First-principles data

- SrCu (Cmcm): PBEsol average volume per atom 27 Å³/atom
- 3C-SiC (F-43m): AM05 average volume per atom 10 Å³/atom; vs expt.: volume 10.35 Å³/atom (diffraction)
- Hf3NbC2N2 (P4mm): BEEF-vdW average volume per atom 12 Å³/atom
- Rh5Cu (P4/mmm): PBEsol average volume per atom 13 Å³/atom
- LiAuC2 (P-6m2): LDA average volume per atom 15 Å³/atom
- LaAgOS (Cmme): WC average volume per atom 19 Å³/atom; vs expt.: LaAgOS (P4/nmm): volume 18.74 Å³/atom (diffraction)
- PtAgCu3 (R3m): HSE06 average volume per atom 14 Å³/atom
- ordered InSe0.75S0.25 (R3m), at 2 GPa: rVV10 average volume per atom 28 Å³/atom